Calculated properties

PBE+D3(BJ) gives Ge substituting for Ga (next to 1 Ga and 3 Se) in Ga2SeS [P-6m2] (1 in 16) (remark: doubtful: the moment doesn't fit the electron count, so bands are partly filled on this k-mesh) a total spin magnetic moment of the cell of 0.556 μB and a max. atomic spin moment m<sub>s</sub> of 0.067 μB.
DFT (PBE) gives the (111) face of iron [Fm-3m, #225] (film thickness 3.9 Å) (remark: doubtful) a net spin moment of 0.55 μB/atom.
HSEsol predicts that a 2D form of ordered GaTe<sub>0.5</sub>Se<sub>0.5</sub> [P3m1, #156] (3L) has a computed band gap E<sub>g</sub> of 1.22 eV. In the lab, GaTe0.5Se0.5 (alloy, monoclinic, C2/m) shows a band gap of 1.8 eV (nanostructure, photoluminescence).
DFT (r2SCAN) gives a neutral Se vacancy in Zn4SeS3 [P-43m] (32-atom cell) a mean radial displacement of the defect's first coordination shell (positive outward) of -0.370 angstrom and a largest host-atom relaxation distance of 0.370 angstrom.
rev-vdW-DF2 gives a sheet of W4SeS7 [R3m] (2 layers) (remark: doubtful) a CBM depth below vacuum of 3.98 eV.
DFT (PBEsol) predicts that the (010) face of ordered Hf<sub>0.5</sub>Zr<sub>0.5</sub>O<sub>2</sub> [Pmmn, #59] (film thickness 3.6 Å) (remark: doubtful: it includes the strain energy of another functional's geometry) has a surface formation energy of 0.97 J/m2.
DFT (PBE) predicts that Pd<sub>Ni</sub> in nickel (1 out of 27) has an electronic density of states near the Fermi level (within about 0.4 eV) of 1.531 states/eV per atom, a near-E<sub>F</sub> spin polarization of -68.91 %, a total spin magnetic moment of the cell of 17.24 μB and a max. atomic spin moment m<sub>s</sub> of 0.670 μB.
DFT (PBEsol) gives the (100) face of ordered RuP<sub>0.5</sub>As<sub>0.5</sub> [Pmn2<sub>1</sub>, #31] (film thickness 9.6 Å) an electronic density of states near the Fermi level (within about 0.2 eV) of 0.687 states/eV per atom.